Calculated properties

r2SCAN predicts that a (0001) slab of CsScAu2Sb2 (space group P6_3/mmc, No. 194) has a surface energy per unit area of 0.32 J/m^2.
r2SCAN+rVV10 predicts that beryllium fluoride (space group Cmcm, No. 63) has a V/N of 17.9 A^3/atom. Experiment gives BeF2 (P6222) a volume of 12.43 Å³/atom (diffraction).
r2SCAN predicts that KBa3Sr4Ir4Ta4O24 (space group P-42m, No. 111) has a V/N of 12.9 A^3/atom.
r2SCAN predicts that a (1 1 0) slab of TlRh2O4 (space group Fd-3m, No. 227) has a surface energy per unit area of 0.95 J/m^2.